First-principles data

Within DFT (PBEsol), WSnS4 (Imma, #74) (-3% biaxial strain in the (001) plane, other dimensions held) is found to have a calculated band gap of 0.00 eV.
CdHgZn2S4 (P3m1, #156) (on the lattice of MgHgZn2S4) was studied in HSE06@PBE, where its calculated band gap equals 1.66 eV.
Within DFT (PBEsol), Ta2W2Mo3 (C2/m, #12) (-1.6% biaxial strain in the (001) plane) is found to have a calculated band gap of 0.00 eV.
Within DFT (PBEsol), half-Heusler HoPtSb is found to have a calculated band gap of 0.00 eV.
GaSb-I (-1.5% uniaxial strain along [111]) was studied in DFT (LDA) (remark: doubtful: the gap is so narrow that the bands may be crossed or inverted), where its calculated band gap equals 0.13 eV. As measured, unstrained GaSb (zinc blende, F-43m) has a band gap of 0.73 eV (300 K, direct).
Within GW (G₀W₀@PBE), cubic perovskite CaTiO3 is found to have a calculated band gap of 3.40 eV. Experiment gives CaTiO3 (Pnma) a band gap of 3.24 eV (powder, diffuse reflectance).
AgLi2F3 (I4/mmm, #139) (on the lattice of NaLi2F3) was studied in DFT (PBEsol), where its calculated band gap equals 0.53 eV.
Within HSE06@PBE, Mg2SnSiN4 (I-4, #82) is found to have a calculated band gap of 3.38 eV.
CuSe (P4/nmm, #129) (-2.25% uniaxial strain along [100]) was studied in PBE+D3(BJ)+SOC, where its calculated band gap equals 0.00 eV.
LiAlW2O8 (P2, #3) (-2.25% biaxial strain in the (100) plane) was studied in HSE06@PBE, where its calculated band gap equals 4.91 eV.
Within HSE06@PBE, ordered Hf0.5Zr0.5O2 (P21/c, #14) (+3% biaxial strain in the (001) plane) is found to have a calculated band gap of 5.46 eV.
Within DFT (PBE), FeCo2Pd (P4mm) (+3.6% biaxial strain in the (110) plane) is found to have a calculated band gap of 0.00 eV.
YSc4GaN6 (P4mm, #99) was studied in DFT (PBE) (remark: doubtful: the gap is so narrow that the bands may be crossed or inverted), where its calculated band gap equals 0.11 eV.
PtGe2 (Pnnm, #58) was studied in DFT (PBEsol), where its calculated band gap equals 0.00 eV. When it is measured, the band gap is 0 eV (metallic, no gap).
Within PBEsol+D3, Ba2Zn3As2O2 (I4/mmm, #139) (+3% biaxial strain in the (100) plane, other dimensions held) is found to have a calculated band gap of 0.20 eV.
ordered Sn0.5Si0.5O2 (Cmmm, #65) (at 4 GPa) was studied in GW (G₀W₀@PBE), where its calculated band gap equals 4.01 eV.